First-principles data

formula	symmetry	system	functional	remark	result	observed
anatase TiO2	-	-2.4% biaxial strain in the (001) plane	DFT (PBE)	-	volume per atom 11.6 A^3/atom	unstrained TiO2 (I41/amd): volume 11.36 Å³/atom (diffraction)
Al2Sc5InN8	No. 119	-	DFT (PBEsol)	-	electron band mass 0.35 m_0	-
zinc-blende CdTe	F-43m	+3.6% uniaxial strain along [001]	PBE+D3(BJ)	-	strain energy 2.694 meV/atom; uniaxial stress (tension positive) 0.751 GPa	-
Al2ScSb3	No. 187	-	PET-OMAD-S (machine-learned potential)	-	volume per atom 23.5 A^3/atom	-
InTe	No. 12	-3% biaxial strain in the (001) plane	PBE+D3(BJ)	-	strain energy 9.708 meV/atom; average in-plane normal stress (+ tensile, − compressive) -1.604 GPa	-
AlCuRhNi	No. 216	-	MACE-MPA-0 (machine-learned potential)	-	heat of formation -0.36 eV/atom	-
ZnMgO2	No. 123	-1% uniaxial strain along [100]	DFT (PBE)	doubtful	directionally averaged hole effective mass (harmonic mean) 0.740 m_0	-
VW2HfO8	No. 115	-	WC	doubtful: it includes the strain energy of another functional's geometry	heat of formation -2.37 eV/atom	-